Simulation summary

Calculations on Sc4GeTe4 (C2/m) with HSE06 yield a calculated E_gap of 0.0 eV.
Calculations on Sr2NbO4Cl (Pbcm) with DD-r2SCANH with spin-orbit coupling yield a calculated E_gap of 7.4 eV.
Calculations on La3AsO (Pm-3m) with HSE06 yield a calculated E_gap of 0.0 eV.
With HSE06, we obtain for SrInAlTe4 (I222) a calculated E_gap of 1.8 eV.
With r2SCAN+rVV10, we obtain for SnBiSe2I (Pnma) a calculated E_gap of 1.1 eV.
With HSE06, we obtain for Ga2Ca3O6 (I4/mmm) a calculated E_gap of 3.3 eV.
Calculations on K2PtAs2Se6 (P-3) with HSE06 yield a calculated E_gap of 1.3 eV.
Calculations on RhScGe (P-62m) with r2SCAN yield a calculated E_gap of 0.0 eV.
With r2SCANh, we obtain for Bi8Ge5SiO24 (I-4) a calculated E_gap of 5.0 eV.
With HSE06+D3, we obtain for Ti2TmNaO6 (Pmn2_1) (remark: 4f levels left out) a calculated E_gap of 4.2 eV.
With r2SCAN, we obtain for Cs2LiVO4 (Cmc21) a calculated E_gap of 4.4 eV. Experimentally, it has an optical gap of 3.7 eV (at an unstated temperature, by diffuse reflectance, on a polycrystalline sample).
Calculations on BeZn3Te4 (P-43m) with an optimally tuned hybrid with spin-orbit coupling yield a calculated E_gap of 2.9 eV.
Calculations on rock-salt ZrN (Fm-3m) (NM calculation) with r2SCAN yield a calculated E_gap of 0.0 eV. Experimentally, ZrN (NaCl type, Fm-3m) has a band gap of 0 eV (a metal, no gap).
Calculations on HfSr4O6 (R-3c) with evGW0 yield a calculated E_gap of 6.2 eV.
Calculations on SnBrCl (Pnma) with evGW0 yield a calculated E_gap of 4.3 eV.
With DD-RSH-CAM with spin-orbit coupling, we obtain for CdRb6O4 (P6_3mc) a calculated E_gap of 4.3 eV.